Computed values

Compound  Symmetry  System  Theory  Result  lab value
WS₂  -  two-dimensional structure, in-plane strain: +1.5%, biaxial  DFT-PBEsol  wavenumber of the lowest-lying optical phonon at the Brillouin zone centre (negative if imaginary) 291.1 cm-1  -
InBAs₂  P-4m2  +3% biaxial strain parallel to (001)  DFT-r2SCAN  wavenumber of the lowest-lying optical phonon at the Brillouin zone centre (negative if imaginary) 87.16 cm-1  -
ordered ZnTe₀.₅Se₀.₅  P-6m2  -  SevenNet-l3i5 (machine-learned potential)  wavenumber of the lowest-lying optical phonon at the Brillouin zone centre (negative if imaginary) -62.61 cm-1  -
ordered W₀.₅Mo₀.₅Se₂  P-6m2  -0.75% biaxial strain parallel to (0001)  PET-OMat-S+D3(BJ) (machine-learned potential)  wavenumber of the lowest-lying optical phonon at the Brillouin zone centre (negative if imaginary) 23.75 cm-1  -
ordered GaSe₀.₅S₀.₅  -  two-dimensional structure  PET-OMat-S (machine-learned potential)  wavenumber of the lowest-lying optical phonon at the Brillouin zone centre (negative if imaginary) 58.09 cm-1  -
Ge3Si  C2/m  -  DFT-r2SCAN  wavenumber of the lowest-lying optical phonon at the Brillouin zone centre (negative if imaginary) 92.64 cm-1  -
LuScO₃  R3m  uniaxial [0001] strain of -1.5%  DFT-PBEsol  wavenumber of the lowest-lying optical phonon at the Brillouin zone centre (negative if imaginary) 123.8 cm-1  -
KBe₂BO₃F₂  R32  geometry optimized from trigonal R32  DFT-PBEsol  wavenumber of the lowest-lying optical phonon at the Brillouin zone centre (negative if imaginary) 77.43 cm-1; mean electronic dielectric constant ε∞ 2.221; polarization-averaged long-wavelength refractive index 1.490; birefringence (ne − no) -0.092  refractive index = 1.492 (at 400 nm, in the basal plane), size of the birefringence = 0.08 (single crystal, at 200 nm)